According to GW (G0W0 from PBE), rock-salt CsCl in Fm-3m has a calculated E_g of 7.59 eV. As measured, CsCl (Pm-3m) has a band gap of 8.1 eV.
According to HSE06, trigonal Al₃PAs₂ in P3m1 has a calculated E_g of 2.15 eV.
At the PBE level, HfZr3O8 in Pmmm (at 3 GPa) shows a calculated E_g of 3.39 eV.
At the PBE+D3(BJ) level, trigonal NaSbTe₂ in P3m1 shows a calculated E_g of 0.50 eV. As measured, NaSbTe2 (alloy, Fm-3m) has a band gap of 0.47 eV.
At the r²SCAN level, half-Heusler TiPtSn in F-43m (-3% biaxial strain in the (001) plane) shows a calculated E_g of 0.88 eV.
According to PBE0@PBE, In3Ga2AlN6 in P3m1 has a calculated E_g of 1.96 eV.
At the GW (G0W0 from PBE) level, orthorhombic TiSnBa₂O₆ in Amm2 ([001] axis strained uniaxially by +1.5%) shows a calculated E_g of 3.81 eV.
According to LDA (VWN), orthorhombic MoW in Cmmm (-3% (100) biaxial strain) has a calculated E_g of 0.00 eV.
According to HSE06@PBE, trigonal ZnCd₂PbSe₄ in P3m1 (at p = 6 GPa) has a calculated E_g of 1.64 eV.
According to HSE06@PBE, trigonal Be₂MgP₂ in P3̄m1 has a calculated E_g of 1.31 eV.
According to LDA (VWN), monoclinic NiPdTe₄ in P2/m (+3% (001) biaxial strain) has a calculated E_g of 0.00 eV.
According to HSE06, GeSi7 in P-43m (-3.6% biaxial strain in the (001) plane, other dimensions held) has a calculated E_g of 0.85 eV.
According to HSE06@PBE, β-SiC (uniaxial ε_[110] = +3%, ε_⊥ = 0) has a calculated E_g of 2.07 eV. When unstrained SiC (β (cubic, 3C), F-43m) is measured, the band gap is 2.3 eV.
According to PBEsol, rhombohedral GaAgO₂ in R3̄m (with the lattice vectors of AgInO₂) has a calculated E_g of 0.00 eV. Experimentally, unstrained GaAgO2 (β, cristobalite type) has a band gap of 2.18 eV.
At the LDA level, α-cristobalite SiO₂ in P4₁2₁2 shows a calculated E_g of 5.78 eV. Experiment gives SiO2 (amorphous, fused silica) a band gap of 9.0 eV (298 K).
At the GW (G0W0 from PBEsol) level, matlockite-type YOCl (+3% (001) biaxial strain) shows a calculated E_g of 6.93 eV.
According to r²SCAN+rVV10, rhombohedral Bi₂Pb₄S₅Te₂ in R3̄m has a calculated E_g of 0.65 eV.
According to PBE, tetragonal ZrAl₂BaS₆ in I4̄2m has a calculated E_g of 0.40 eV.
According to PBE0, 2H-AlP ([11̄00] axis strained uniaxially by +1%) has a calculated E_g of 3.34 eV. Measurements on unstrained AlP (F-43m) find a band gap of 2.45 eV (300 K).
At the r²SCAN level, orthorhombic CrCS in Pmn2₁ (uniaxial ε_[001] = -1.5%, ε_⊥ = 0) shows a calculated E_g of 0.00 eV.
At the PBEsol+D3(BJ) level, tetragonal PbF₄ in I4/mmm (at p = 8 GPa) shows a calculated E_g of 2.09 eV.
According to PBE, orthorhombic In₄Sb₃As in Amm2 has a calculated E_g of 0.00 eV.
According to LDA (VWN), orthorhombic PtPdGeSi in Pmn2₁ has a calculated E_g of 0.00 eV.
According to rev-vdW-DF2, Sn4ZrS2Se8 in P-3m1 (at 6 GPa) has a calculated E_g of 0.00 eV.
At the HSE06@PBE level, willemite-II Si3N4 in I-43d (-1.5% uniaxial strain along [001]) shows a calculated E_g of 5.45 eV. When unstrained Si3N4 (amorphous) is measured, the band gap is 5.0 eV (stoichiometric).
At the HSE06@PBE level, monoclinic SiGe₅N₈ in Pm (+3% (001) biaxial strain) shows a calculated E_g of 3.03 eV.
According to WC, trigonal Al₃P₂As in P3m1 (+0.75% (101̄0) biaxial strain) has a calculated E_g of 1.17 eV.
According to HSE06@PBE, cubic TlAgK₂F₆ in Fm3̄m has a calculated E_g of 1.84 eV.
According to PBE, monoclinic Al₃GaO₆ in Cm ([001] axis strained uniaxially by -0.8%) has a calculated E_g of 3.96 eV. In the lab, Al3GaO6 (alloy, R-3c) shows a band gap of 7.88 eV (film, XPS energy-loss onset).
At the HSE06@PBE level, trigonal Zn₅MgS₆ in P3m1 shows a calculated E_g of 3.52 eV.
At the HSE06@PBE level, wurtzite CdSe in P6₃mc (wurtzite starting geometry) shows a calculated E_g of 1.37 eV. In the lab, it shows a band gap of 1.8 eV (hexagonal).
At the r²SCAN level, cubic AlCs₃F₆ (uniaxial ε_[110] = +1%, ε_⊥ = 0) shows a calculated E_g of 7.32 eV.